DFT results

Si in C2/m, at a pressure of 10 GPa / PBEsol / DOS within ~0.4 eV of E_F: 0.364 states/eV per atom / H − H(Pm-3m): -34.64 meV per atom
double perovskite MgLa2TiO6, +0.8% [100] uniaxial strain / PBEsol / unit-cell parameter a: 5.568 Å / unit-cell parameter b: 5.558 Å / lattice parameter c: 9.576 Å / D_calc: 6.134 g/cm^3 / mean nearest-neighbour (NN) spacing: 2.054 Å / shortest La nearest-neighbour distance: 2.386 Å [expt.: MgLa2TiO6 (P21/c): a = 5.564 Å (powder XRD, on the paper's own axes)]
In2BAs3 in P3m1 / PBEsol / D_calc: 5.543 g/cm^3 / mean nearest-neighbour (NN) spacing: 2.359 Å / unit-cell parameter a: 4.001 Å / lattice parameter c: 10.05 Å / mean bond length between the B site and its 4 nearest neighbours: 2.302 Å
ordered Mg0.4Hg0.6Te in Imm2 / MACE-MPA-0 (machine-learned potential) / bulk modulus B: 35 GPa
hcp Ag in P6_3/mmc / GFN1-xTB (tight binding) / bulk modulus B: 113 GPa [expt.: Ag (Fm-3m): bulk modulus 101 GPa]
Al3PAs2 in Imm2 / PBEsol / ΔE_f: -0.5 eV per atom
brookite (TiO2), [010]–[001] shear strain: +1.8% / Buckingham (force field) / strain energy: 1.691 meV per atom / shear stress: 2.843 GPa
MnCr2O4 in F-43m / rigid-ion Morse (force field) / volume: 11 Å³/atom [expt.: MnCr2O4 (Fd-3m): volume 10.72 Å³/atom (diffraction)]